In experiments on Ag (Fm-3m), a = 4.086 Å (fcc) and the density is 10470 kg/m³ (298 K). According to DFT-PBEsol, fcc Ag has a lattice parameter along the a axis of 4.053 Å, a crystal density of 10.77 g/cm³, an average nearest-neighbor distance ⟨d_NN⟩ of 2.866 Å, a minimum distance from Ag to its nearest neighbors of 2.866 Å and a distance from silver to the furthest atom in its first coordination sphere of 2.866 Å.
At the DFT-PBEsol level, tetragonal YGaN2 (P-4m2) (-3% biaxial strain in the (001) plane) shows a lattice parameter along the a axis of 3.355 Å, a c of 5.016 Å, a crystal density of 5.490 g/cm³, an average nearest-neighbor distance ⟨d_NN⟩ of 2.047 Å, a minimum distance from Ga to its nearest neighbors of 1.996 Å and a distance from gallium to the furthest atom in its first coordination sphere of 1.996 Å.
Measurements on unstrained Sr2ZnN2 (I4/mmm) find a = 3.857, c = 12.935 Å (diffraction). According to DFT-PBEsol, tetragonal Sr2ZnN2 (I4/mmm) (+0.75% biaxial strain in the (001) plane) has a lattice parameter along the a axis of 3.855 Å, a c of 12.67 Å, a crystal density of 4.737 g/cm³, an average nearest-neighbor distance ⟨d_NN⟩ of 2.096 Å, a minimum distance from Sr to its nearest neighbors of 2.504 Å and a distance from strontium to the furthest atom in its first coordination sphere of 2.732 Å.
According to DFT-PBEsol, tetragonal ordered Ge0.375Si0.625 (P-4m2) has a lattice parameter along the a axis of 3.899 Å, a c of 11.02 Å, a crystal density of 3.552 g/cm³ and an average nearest-neighbor distance ⟨d_NN⟩ of 2.382 Å.
Experimentally, unstrained CaCN2 (CsCl2I type, R-3m) has a = 3.67, c = 14.85 Å. Experimentally, unstrained CaCN2 (hexagonal, R-3m) has a density of 2.29 g/cm³ (298 K). According to DFT (r2SCAN), rhombohedral CaCN2 (R-3m) (-0.8% biaxial strain in the (0001) plane) has a lattice parameter along the a axis of 3.659 Å, a c of 14.89 Å, a crystal density of 2.311 g/cm³, an average nearest-neighbor distance ⟨d_NN⟩ of 1.536 Å, a minimum distance from Ca to its nearest neighbors of 2.456 Å and a distance from calcium to the furthest atom in its first coordination sphere of 2.456 Å.
At the DFT-PBEsol level, tetragonal Ti2CuAl (I4/mmm) shows a lattice parameter along the a axis of 3.860 Å, a c of 7.880 Å, a crystal density of 5.268 g/cm³ and an average nearest-neighbor distance ⟨d_NN⟩ of 2.730 Å.
According to DFT-PBEsol, Al2PAs (P-4m2) has a lattice parameter along the a axis of 3.941 Å, a c of 5.570 Å, a crystal density of 3.069 g/cm³, an average nearest-neighbor distance ⟨d_NN⟩ of 2.399 Å, a minimum distance from As to its nearest neighbors of 2.441 Å and a distance from arsenic to the furthest atom in its first coordination sphere of 2.441 Å.
Experimentally, Mg3Sb2 (La2O3 type, P-3m1) at ambient pressure has a = 4.582, c = 7.243 Å (alpha form). Experimentally, Mg3Sb2 (P-3m1) at ambient pressure has a density of 4.088 g/cm³ (298 K). According to DFT-PBEsol, alpha-Mg3Sb2 (at 3 GPa) has a lattice parameter along the a axis of 4.472 Å, a c of 7.028 Å, a crystal density of 4.316 g/cm³, an average nearest-neighbor distance ⟨d_NN⟩ of 2.828 Å, a minimum distance from Mg to its nearest neighbors of 2.782 Å and a distance from magnesium to the furthest atom in its first coordination sphere of 3.178 Å.